Computed values

* gaseous MoCl2(NH2), name: amidodichloromolybdenum: ωB97X-D3(BJ) zero point energy (ZPE) 0.754 eV, lowest normal-mode frequency (harmonic) 98 cm-1, highest harmonic frequency 3643 cm-1
* clean monoclinic WO3(001), ordered monolayer of the alcohol C8H18O (R-OH → RO* + H*, R = octyl, H* on a surface anion), 1.84 molecules/nm², 1 per cell: optB88-vdW on rev-vdW-DF2 geometries (remark: not checked against measurements; protons moved, so the layer isn't quite the equation's product) reaction energy per molecule relative to the uncoated surface and gas-phase molecules (negative = favorable) -2.10 eV
* 2H-MoS2 (space group P63/mmc), Cl on S's site next to interstitial H, 2H polytype, at the measured lattice, charge 0, Cs symmetry, local vibrational mode: the 3rd highest of 5, a bend or wag of H across its bonds to Mo and Cl: RPBE harm. freq. 595 cm-1
* appearance of O⁺ from gaseous TeO2(OH) under electron impact (co-products: TeO(OH) + 2 e⁻): ωB97M-V//ωB97X-D3(BJ) (remark: not checked against measurements) E_th (thermochemical, 0 K) 16.29 eV
* amorphous Si2N2O (1.7 NH2/nm², 3.4 OH/nm², 3.4 NH/nm²), reaction O-[C3H9Si]* + HfCl4 → O-HfCl3* + [C3H9Si]Cl at a full inhibitor layer of (dimethylamino)trimethylsilane (bound by SiMe3(NMe2) + H* → SiC3H9* + C2H7N; 2.5 per nm²), less one molecule per cell,, 1.18 nm² surface unit cell, gas-phase pressure of 10 Pa: transition-state theory on ωB97M-V//r²SCAN+rVV10 (remark: not checked against measurements; its edge-sharing tetrahedra may be unusually reactive; one patch of a glass that a learned potential made; the slab has a lower form; with estimated vibrations) log10(k/s⁻¹) from the adsorbed state at 250 °C -2.4
* Si(001)-(2×1):H surface with SB steps of the rebonded type, bare only at the reaction site, reaction Si2H6(g) → Si2H5* + H* (dissociative adsorption) at two neighbouring rebonded atoms at a step's foot (bare Ge and bare Ge), cell cross-section 4.73 nm² parallel to the surface: rev-vdW-DF2//r²SCAN+rVV10 (remark: r2SCAN+rVV10 missed its lab check on barriers) energy barrier measured from the adsorbed state 0.13 eV, saddle-point energy relative to the separated reactants -0.48 eV, reverse barrier 1.47 eV, max(E_j − E_i) over all states i and later states j of the reaction path 0.13 eV
* gaseous EtSH, name: ethanethiol: PBE0-D3(BJ)//ωB97X-D3(BJ) IP_vert 9.15 eV, IP_ad 9.05 eV
* HCl/Al3Sc(111) with mixed Al/Sc termination: RPBE//rev-vdW-DF2 (remark: the same calculation in rev-vdW-DF2 missed its lab check; some starts fell apart, so it may be short-lived) chemisorption or physisorption energy (negative if bound) -0.02 eV
* 1L WSe2 covered by amorphous HfO2, mean line of the regular Se atoms inside the monolayer WSe2 in a stack: HSE06 ΔSCF on HSE06+D3(BJ) geometries (remark: one small model of the interface) difference of the Se 3d binding energy from that of gaseous H2Se (the solid's counted from the valence band maximum of monolayer WSe2, and the gas's from the vacuum level) -8.44 eV
* gaseous TaCl2I, name: dichloroiodotantalum: ωB97M-V//ωB97X-D3(BJ) (remark: not checked against measurements; a ground state's spin is unsure; probably a little low, as the bonds to iodine come out too short) EA (vertical) 1.35 eV
* α-cristobalite SiO2(101) surface with 4.9 single silanol groups per nm², reacted SiCl2 (turned into Cl2HOSi (with OH from the slab, on Si)), adsorbate coverage of 0.61 per nm²: r²SCAN on r²SCAN+rVV10 geometries (remark: other products may be lower) adsorbate-induced vacuum level shift relative to the adsorbate-free surface 0.12 eV
* amorphous In-Ga-Zn oxide (In:Ga:Zn = 4:1:1), Ga atom (bonded to 4 O; to 5 O without the defect; 3.73 Å from the defect) at an O vacancy (charge 0; the missing O was bonded to 3 In and 1 Zn; nearest metals In at 1.9 Å, In at 2.0 Å, In at 2.4 Å, Zn at 2.7 Å and Ga at 3.6 Å): LAK on r²SCAN geometries (remark: such values missed their lab check; a learned potential made the glass; it may ionize in a larger cell) ⁷¹Ga C_Q -21.5 MHz
* amorphous InGaZnO4 with a low mass density of 4.75 g cm⁻³, Zn atom (bonded to 4 O at 1.86 to 2.13 Å), pristine structure from quench run 5: LAK on r²SCAN geometries (remark: such values missed their lab check; a learned potential made the glass) ⁶⁷Zn quadrupolar coupling constant C_Q -39.8 MHz
* an isolated pair of neutral Kr and I atoms, lowest electronic state found, positive if the I end is positive: scalar-relativistic r²SCAN dipole moment μ at an interatomic distance of 2.2 Å -2.61 D, dipole moment μ at an interatomic distance of 2.4 Å -2.34 D, dipole moment μ at an interatomic distance of 2.6 Å -2.01 D, dipole moment μ at an interatomic distance of 2.8 Å -1.65 D, dipole moment μ at an interatomic distance of 3 Å -1.28 D, dipole moment μ at an interatomic distance of 3.25 Å -0.89 D
* 2L WSSe (SWSe–SeWS, AbA BcB stacking), stacking order: bottom → top, anions: uppercase, applied field: D/ε0 out of plane, positive direction: up, geometry: fixed: rev-vdW-DF2 (remark: not checked against measurements) out-of-plane electronic polarisability per unit area over ε_0 (gradient of the potential step against field) 10.84 Å
* gaseous [Al(NMe2)3]2, name: tris(dimethylamido)aluminium dimer: binary-encounter-Bethe (BEB) theory on Hartree-Fock orbitals with an ωB97M-V threshold (remark: not checked against measurements) electron collisional ionisation rate coefficient in a Maxwellian plasma with kT_e = 2 eV 1.6e-15 m³/s, electron collisional ionisation rate coefficient in a Maxwellian plasma with kT_e = 3 eV 1.1e-14 m³/s, electron collisional ionisation rate coefficient in a Maxwellian plasma with kT_e = 5 eV 6.4e-14 m³/s, electron collisional ionisation rate coefficient in a Maxwellian plasma with kT_e = 10 eV 3.4e-13 m³/s
* polar Pca2₁ phase of Hf0.5Zr0.5O2 with 12.5 cat.% Sc and 12.5 cat.% Nb, cell and ions relaxed to zero stress, single Hf12Zr12Sc4Nb4O64 SQS cell: r²SCAN+rVV10 (remark: not checked against measurements) a-axis lattice parameter 5.233 Å, lattice constant b 5.009 Å, lattice constant c 5.042 Å
* slab model of the monoclinic HfO2 (011) surface (P21/c, free-standing, 8 cation layers), bare 1×2 slab: LDA on r²SCAN+rVV10 geometries (remark: not checked against measurements) surface energy γ (mean of both faces) 1.83 J/m^2, energy difference E − E_m (m: bulk monoclinic P21/c phase) 532.9 meV per cation, absolute difference in E_vac between the top and bottom surfaces 0.00 eV
* a-Si3N4 slab terminated by NH2 (4.3 nm⁻²) and NH (4.3 nm⁻²), reaction Mo(CO)6 → MoC6O6(NH2)* (in which the surface's Si-N bond parts, with what it took from the surface in brackets) at a full inhibitor layer of butanoic acid (bound by nPrCOOH + NH2* → C4H7O2* + NH3; 4.3 per nm²), less one molecule per cell,, 1.16 nm² surface unit cell, gas-phase pressure of 10 Pa: transition-state theory on HSE06-D3(BJ)//r²SCAN+rVV10 (remark: not checked against measurements; its edge-sharing tetrahedra may be unusually reactive; one patch of a glass that a learned potential made; the slab has a lower form; with estimated vibrations) log10(k/s⁻¹) from the adsorbed state at 250 °C -5.6
* Be-substituted wurtzite AlN, 6.25% on cation sites, with 2.08% of N sites vacant to compensate, cell and ions relaxed to zero stress, single Al45Be3N47 SQS cell: r²SCAN+rVV10 mean Al charge state from Bader partitioning, positive for electron loss 2.50 e, mean Be charge state from Bader partitioning, positive for electron loss 1.73 e, mean N charge state from Bader partitioning, positive for electron loss -2.50 e
* InGaZnO4 (R3m) with Nb on 11.1% of the In sites (1.4×10²¹ cm⁻³), crystal with Ga and Zn in separate layers, periodic array of neutral dopants, at the undoped r2SCAN lattice, site symmetry m, no spin-orbit coupling: HSE06 on r²SCAN geometries (remark: not checked against measurements; another form is close in energy, and other methods may prefer it) energy shift of the top of the valence band on doping, with the cores of the host atoms lined up 0.018 eV, VBM spectral weight 99 %, Nb share of the VB edge 0.1 %, VBM spin splitting (minority − majority) 0.001 eV, host-core-aligned shift of the conduction band minimum (CBM) with doping -0.039 eV, fraction of spectral weight preserved at the conduction band edge 86 %
* indium at the coincidence-lattice interface of copper (111) with the nitrogen-terminated (111) face of TiN, energetically preferred site, 0.66 nm² of interface per solute atom, 4:3 surface cells matched at 30°, mismatch strain of -2.4% and -2.4% taken up by TiN: DFT-r2SCAN (remark: an idealized interface, with no sites tried inside the TiN) shortest In-Cu distance from the solute 2.60 Å, Bader charge on the In solute atom 0.43 e, V_Voronoi of the In solute 12.6 Å3
* TaF5* → TaF4* + F* on the Al-terminated Al3Ta(110) surface: harmonic transition-state theory on r²SCAN+rVV10//rev-vdW-DF2 (remark: the same calculation in rev-vdW-DF2 missed its lab check on barriers) log10 of the forward rate coefficient in s⁻¹ at 200 °C 11.4, log10 of the forward rate coefficient in s⁻¹ at 300 °C 11.7, log10 of the forward rate coefficient in s⁻¹ at 400 °C 11.9, lg(k_rev/s⁻¹) at 300 °C, site-normalised, unit coverages 10.7, log10 of the reactive sticking coefficient at 300 °C 0.0
* bare CoSi2(111) slab with a Si-Co-Si top trilayer, reaction MoO2Cl2 → MoOCl2* + O*, cell footprint 1.10 nm²: optB88-vdW//r²SCAN+rVV10 (remark: not checked against measurements; other bonds change too) energy of the adsorbed products relative to the separated reactants -2.16 eV
* interstitial Ni in amorphous CaMgSi2O6, in charge state -1, E_F = (E_VBM + E_CBM)/2, averaged over the most favourable site per cell: DD-PBE0 on r²SCAN geometries (remark: not checked against measurements; a learned potential made the glass) solution energy relative to a free Ni atom 0.85 eV
* CrB-type SrSi (space group Cmcm), axes c < a < b: DFT-r2SCAN a-axis length 4.823 Å, lattice parameter b 11.325 Å, lattice parameter c 4.053 Å; vs expt.: a = 4.83, b = 11.33, c = 4.04 Å (diffraction, on the paper's own axes)
* an adatom of O on free-standing monolayer 1T-PtS2: DFT-HSE06 ground-state charge for electron chemical potential at midgap 0.00 e, only stable defect charge 0.00 e
* aqueous equilibrium [VO3(OH)]²⁻ ⇌ [VO4]³⁻ + H⁺: r²SCAN-D4/SMD//B3LYP-D4 with 12 explicit outer waters (remark: the same calculation in ωB97M-V/SMD missed its lab check; the method's mean absolute error on like measurements is 2.6 log units) −log K_a at 25 °C 11.1
* pair of neutral Sr and Re atoms in vacuum, lowest-energy electronic solution found, vs. two non-interacting atoms: scalar-relativistic LDA (remark: not checked against measurements) V(r = 0.8 Å) 591.5 eV, V(r = 0.9 Å) 361.8 eV, V(r = 1 Å) 223.8 eV
* pair of neutral Cl and Sc atoms in vacuum, lowest state found, V(r)/(Z_1Z_2e²/4πε_0r): scalar-relativistic r²SCAN (remark: not checked against measurements) Coulomb screening factor for atoms 0.15 Å apart 0.356, Coulomb screening factor for atoms 0.2 Å apart 0.273, Coulomb screening factor for atoms 0.25 Å apart 0.219, Coulomb screening factor for atoms 0.3 Å apart 0.177, Coulomb screening factor for atoms 0.35 Å apart 0.141, Coulomb screening factor for atoms 0.4 Å apart 0.114
* gas-phase dissociative electron attachment e⁻ + Mo(EtCp)(CO)2(NO) → Mo(EtCp)(CO)2⁻ + NO: PBE0-D3(BJ)//ωB97X-D3(BJ) (remark: not checked against measurements) E_th (thermochemical, 0 K) 1.88 eV
* third transition state in the aqueous cleavage of the Si-O bond of Si(OSiH3)(OH)F-OSiH3 (a cluster model of SiO2) by HF with H3O⁺, 3 further explicit waters, etchant at 1 mol/L, its parts already together, associative path; at this point: Si-O breaks: B3LYP-D4/C-PCM length of the Si–O bond to the leaving group 2.241 Å, magnitude of the imaginary wavenumber 147 cm-1